According to DFT (r2SCAN), cubic CaF$_{2}$ has an average volume per atom of 13.5 Å^3/atom. As measured, it has a volume of 13.59 Å³/atom (diffraction). According to r2SCAN+rVV10, ScBN$_{2}$ [Amm2] has a N(E) within ~0.2 eV of E$_{F}$ of 0.052 states/eV per atom. According to DFT (PBE), Co$_{2}$Si [Fm$\bar{3}$m] (AFM stacking of FM (110) layers) (remark: doubtful) has a N(E) within ~0.4 eV of E$_{F}$ of 1.288 states/eV per atom. At the DFT (PBE) level, KBiO2 [R-3m] shows a ρ$_{calc}$ of 6.455 g cm⁻³, an average nearest-neighbor distance of 2.546 Å, a lattice parameter along the a axis of 3.627 Å, a length of lattice vector c of 18.98 Å and a mean K-site bond distance (CN = 6) of 2.812 Å.